First-principles data

AlHf5N8 in F-43m by r2SCAN → cell volume per atom 13 Å^3/atom
BiHfIr2SnTa in P-4m2 by r2SCAN → cell volume per atom 21 Å^3/atom
InLaO3 in P63cm by HSE06 → cell volume per atom 16 Å^3/atom; vs experimental value: InLaO3 (Pnma): volume = 13.97 Å³/atom (295 K, diffraction)
PtTe in R-3m by r²SCAN+rVV10 → cell volume per atom 23 Å^3/atom; vs experimental value: volume = 22.65 Å³/atom (diffraction)